First-principles data

According to r²SCAN+rVV10, MgP2 (space group C2/m) has a calculated bandgap energy of 0.00 eV. Experimentally, TaYSr2O6 (P21/c) has an optical gap of 4.7 eV (at room temperature, from the onset of optical absorption). At the evGW0 level, double perovskite TaYSr2O6 shows a calculated bandgap energy of 6.45 eV. At the DD-r²SCANH with spin-orbit coupling level, Na2Bi4O7 (space group P-1) shows a calculated bandgap energy of 3.91 eV. According to HSE06, Al4CdAs4S (space group Cm) has a calculated bandgap energy of 0.93 eV.